Simulation summary

compound, space group, case, theory, result, experiment
monoclinic Pt₄GeSi, No. 12, at 6 GPa, PBEsol, a-axis length 7.184 Å; unit-cell edge length b 3.911 Å; unit cell dimension c 7.206 Å; crystal density 15.79 g/cm³; ⟨d_NN⟩ 2.437 Å, -
monoclinic AgIn, No. 12, under biaxial strain of +1.5% in the (001) plane, r2SCAN, a-axis length 5.063 Å; unit-cell edge length b 3.743 Å; unit cell dimension c 4.810 Å; crystal density 8.617 g/cm³; ⟨d_NN⟩ 2.845 Å; d_min(In–first shell) 2.845 Å, -
monoclinic MgZn₅O₆, No. 8, -, PBE, a-axis length 11.99 Å; unit-cell edge length b 3.294 Å; unit cell dimension c 7.761 Å; crystal density 5.004 g/cm³; ⟨d_NN⟩ 1.996 Å; cell angle beta (conventional cell) 104.6 degrees, -
tetragonal lead titanium oxide, No. 99, under biaxial strain of +0.5% in the (001) plane, PBE, a-axis length 3.861 Å; unit cell dimension c 4.710 Å; crystal density 7.168 g/cm³; ⟨d_NN⟩ 1.995 Å; d_min(Pb–first shell) 2.491 Å; maximum first-shell Pb–neighbour separation r_max 2.491 Å, "unstrained PbTiO3 (P4mm): density 7.9 g/cm³ (single crystal); unstrained PbTiO3 (tetragonal, P4mm): a = 3.905, c = 4.152 Å (298 K)"
Ruddlesden-Popper Ba₃Zr₂S₇, No. 139, -, PBE, a-axis length 5.024 Å; unit cell dimension c 25.73 Å; crystal density 4.188 g/cm³; ⟨d_NN⟩ 2.704 Å; d_min(Zr–first shell) 2.514 Å; maximum first-shell Zr–neighbour separation r_max 2.584 Å, "a = 4.998, c = 25.502 Å (295 K, diffraction)"
tetragonal Ge₂STe, No. 123, at 1.5 GPa, PBE, a-axis length 4.032 Å; unit cell dimension c 5.705 Å; crystal density 5.459 g/cm³; ⟨d_NN⟩ 2.851 Å; d_min(Te–first shell) 2.851 Å; maximum first-shell Te–neighbour separation r_max 2.853 Å, -
orthorhombic PtIrGe₂, No. 26, -, PBEsol, a-axis length 3.675 Å; unit-cell edge length b 6.180 Å; unit cell dimension c 5.542 Å; crystal density 14.05 g/cm³; ⟨d_NN⟩ 2.468 Å; d_min(Ir–first shell) 2.466 Å, -
monoclinic HfPtSe₄, No. 10, under biaxial strain of -2.4% in the (100) plane, PBE+D3(BJ), a-axis length 6.010 Å; unit-cell edge length b 3.653 Å; unit cell dimension c 5.961 Å; crystal density 8.757 g/cm³; ⟨d_NN⟩ 2.570 Å; d_min(Pt–first shell) 2.537 Å, -